{"formula": "Sc₅Pb₃", "sg": "P6₃/mcm", "xc": "vdW-DF3-opt2", "volume [Å³ per atom]": 23.9, "expt.": "volume = 23.90 Å³/atom (diffraction)"}
{"formula": "Er₃Al₅O₁₂ garnet", "xc": "r2SCAN+D4", "volume [Å³ per atom]": 10.6, "expt.": "volume = 10.72 Å³/atom (102 K, diffraction)"}
{"formula": "B11 ZrAg", "xc": "optB88-vdW", "volume [Å³ per atom]": 20.1, "expt.": "volume = 19.85 Å³/atom (diffraction)"}
{"formula": "B27-TiB", "xc": "r2SCANh", "volume [Å³ per atom]": 10.5, "expt.": "volume = 10.67 Å³/atom (diffraction)"}